Calculated properties

SAt [P-1, no. 2], cell parameters taken from SeAt / r2SCAN+D3(BJ) (remark: without LO-TO splitting) / highest optical phonon frequency at Γ: 444 cm⁻¹
Pt5Au [P4/mmm, no. 123] / DFT (PBEsol) / volume: 15 Å³ per atom
Sc2NiAg [Fm-3m, no. 225] / DFT (r2SCAN) / unit-cell parameter a: 6.576 Å / volumetric mass density: 5.990 g/cm³ / average distance from each atom to its closest neighbor: 2.848 Å
Pb2ZnO3 [Immm] / DFT (PBEsol) (remark: doubtful) / average high-frequency dielectric constant: 10.39 / polarization-averaged long-wavelength refractive index: 3.223
D03 Fe3Ge, +3% (110) biaxial strain / hybrid DFT (HSE06) (remark: doubtful: the cells may be in different spin or electronic states, so their differences needn't come from the stated change) / DOS within ~0.2 eV of EF: 0.357 states/eV per atom / DOS spin polarization near EF: -35.71 % / maximum site-projected spin moment: 2.963 μ_B / strain energy per atom: -44.65 meV per atom / mean in-plane normal stress in the tension-positive convention: 1.417 GPa; vs measured: unstrained Fe3Ge (Pm-3m): ordered moment 2.2 μB (for Fe, magnetization and Mossbauer spectroscopy)
MoRuRhSi [I4/mmm] / hybrid DFT (HSE06) (remark: doubtful: the cell and its end members may not have kept one structure) / ΔH_mix relative to MoRu2Si (P4/mmm) and MoRh2Si (P4/mmm): -34.75 meV per atom
V6GaSb [Pm-3] / DFT (PBEsol) / calculated bandgap energy: 0.0 eV
HfCuP [P-6m2, no. 187] / MS-B86bl / DOS within ~0.2 eV of EF: 0.096 states/eV per atom